DFT results

## tetragonal PdCoGeSi [P4mm]
PBEsol results
density of states within about 0.2 eV of the Fermi level: 0.591 states/eV per atom
mean Fermi velocity: 3.144 10⁵ m/s

## hexagonal VScPSb [P63mc]
optB86b-vdW results
remark: doubtful
density of states within about 0.2 eV of the Fermi level: 0.341 states/eV per atom

## orthorhombic Ta-W compound TaW [Cmmm], -1.2% biaxial strain in the (100) plane
PBEsol results
density of states within about 0.2 eV of the Fermi level: 0.676 states/eV per atom
mean Fermi velocity: 6.825 10⁵ m/s
energy relative to the unstrained cell: 5.706 meV/atom
mean in-plane stress, positive in tension: -4.804 GPa

## trigonal TiS2 (titanium sulfide) [P-3m1], +2.4% biaxial strain in the (0001) plane
LDA results
remark: doubtful
density of states within about 0.2 eV of the Fermi level: 0.184 states/eV per atom

## rhombohedral TiWN2 (titanium tungsten nitride) [R-3m], at 1.5 GPa
PBEsol results
density of states within about 0.2 eV of the Fermi level: 0.506 states/eV per atom
mean Fermi velocity: 6.314 10⁵ m/s

## B2 AuZn [Pm-3m]
PBEsol results
density of states within about 0.2 eV of the Fermi level: 0.233 states/eV per atom
mean Fermi velocity: 15.22 10⁵ m/s
Drude plasma energy (mean over directions): 9.486 eV
resistivity times mean free path, ρλ (mean over directions): 8.159 10⁻¹⁶ Ω m²

## tetragonal Li-Au compound LiAu3 [I4/mmm]
LDA results
density of states within about 0.2 eV of the Fermi level: 0.227 states/eV per atom
mean Fermi velocity: 10.96 10⁵ m/s

## tetragonal Ta3W3N4 (tantalum tungsten nitride) [P4mm], +1% uniaxial strain along [110]
r²SCAN results
density of states within about 0.2 eV of the Fermi level: 0.282 states/eV per atom
energy relative to the unstrained cell: 2.123 meV/atom
uniaxial stress, positive in tension: 5.973 GPa

## tetragonal LuCu2Si2 (lutetium copper silicide) [I4/mmm], on the lattice of CaCu2Si2
LDA results
density of states within about 0.2 eV of the Fermi level: 0.242 states/eV per atom

## trigonal Cd3SSe2 [P-3m1]
LDA results
remark: doubtful
density of states within about 0.2 eV of the Fermi level: 0.184 states/eV per atom

## trigonal TiLuSeO6 [P312], on the lattice of LuTiSO6
PBE results
density of states within about 0.2 eV of the Fermi level: 0.482 states/eV per atom

## SbVTe4, two-dimensional crystal, +1.5% uniaxial strain in its plane, at right angles to a shortest lattice vector
PBE results
density of states within about 0.2 eV of the Fermi level: 0.493 states/eV per atom
spin polarisation near the Fermi level: 28.28 %
largest spin moment on one atom: 1.312 μB
uniaxial stress, positive in tension: 0.695 N/m

## HfCoNiSi2 [I-4m2]
PBE results
density of states within about 0.2 eV of the Fermi level: 0.536 states/eV per atom
spin polarisation near the Fermi level: 9.51 %
largest spin moment on one atom: 0.525 μB

## trigonal CuInO2 (copper indium oxide) [P3m1]
LDA+U results
density of states within about 0.2 eV of the Fermi level: 0.365 states/eV per atom
mean Fermi velocity: 2.002 10⁵ m/s

## tetragonal Y-Pd-Al-Bi compound Y4Pd4AlBi [P4/m], +3% uniaxial strain along [100]
PBE results
density of states within about 0.2 eV of the Fermi level: 0.601 states/eV per atom
uniaxial stress, positive in tension: 2.047 GPa

## AlCu [R-3m]
PBEsol results
density of states within about 0.2 eV of the Fermi level: 0.334 states/eV per atom

## B2 CuPd [Pm-3m], at 3 GPa
r²SCAN results
remark: doubtful
density of states within about 0.2 eV of the Fermi level: 0.565 states/eV per atom

## Pd3HgC [Pm-3m]
PBE results
density of states within about 0.2 eV of the Fermi level: 0.711 states/eV per atom
shear modulus (Hill average): 24.39 GPa
Young's modulus (Hill average): 69.73 GPa
elastic constant C11: 228.7 GPa
elastic constant C12: 132.8 GPa
elastic constant C44: 14.95 GPa

## MnRhAs [P-62m]
LAK results
density of states within about 0.2 eV of the Fermi level: 0.577 states/eV per atom
spin polarisation near the Fermi level: -28.13 %
largest spin moment on one atom: 4.010 μB
observed: ordered moment = 3.55 μB (for Mn, roughly, at 6 K, by neutron diffraction)

## trigonal Nb2C (niobium carbide) [P-3m1], +2.25% shear strain between [11-20] and [0001]
revTPSS results
density of states within about 0.2 eV of the Fermi level: 0.436 states/eV per atom

## cubic ZnCNi3 [Pm-3m]
r2SCAN+rVV10 results
density of states within about 0.2 eV of the Fermi level: 0.807 states/eV per atom

## rhombohedral AuSbTe2 [R3m], -0.5% biaxial strain in the (0001) plane
LDA results
density of states within about 0.2 eV of the Fermi level: 0.558 states/eV per atom
mean Fermi velocity: 8.744 10⁵ m/s

## cubic NbBaO3
PBE results
density of states within about 0.2 eV of the Fermi level: 0.260 states/eV per atom

## Cd3In [Pm-3m]
LDA results
density of states within about 0.2 eV of the Fermi level: 0.330 states/eV per atom
mean Fermi velocity: 14.82 10⁵ m/s

## CuNiAuZn [F-43m]
r²SCAN results
density of states within about 0.2 eV of the Fermi level: 0.423 states/eV per atom
mean Fermi velocity: 7.860 10⁵ m/s

## orthorhombic Hg2PbP2 (mercury lead phosphide) [Cmcm]
LAK results
remark: doubtful
density of states within about 0.2 eV of the Fermi level: 0.266 states/eV per atom

## TaSnS2Te2 [P-6m2]
PBE results
density of states within about 0.2 eV of the Fermi level: 0.535 states/eV per atom

## trigonal Mo-Ru compound Mo2Ru3 [P-3m1], at 10 GPa
PBEsol results
density of states within about 0.2 eV of the Fermi level: 0.948 states/eV per atom

## tetragonal PbTi2ZrO6 (lead titanium zirconium oxide) [P4/mmm]
PBE results
density of states within about 0.2 eV of the Fermi level: 0.629 states/eV per atom
spin polarisation near the Fermi level: 40.26 %
largest spin moment on one atom: 0.327 μB

## A15 AuTa3 [Pm-3n]
rSCAN results
density of states within about 0.2 eV of the Fermi level: 1.349 states/eV per atom

## monoclinic MoWGe2Si2 [Cm], +2.4% biaxial strain in the (010) plane
PBEsol results
density of states within about 0.2 eV of the Fermi level: 0.218 states/eV per atom
energy relative to the unstrained cell: 21.48 meV/atom
mean in-plane stress, positive in tension: 9.542 GPa

## trigonal PtTi2S4Se2 [P-3m1]
LDA results
density of states within about 0.2 eV of the Fermi level: 0.244 states/eV per atom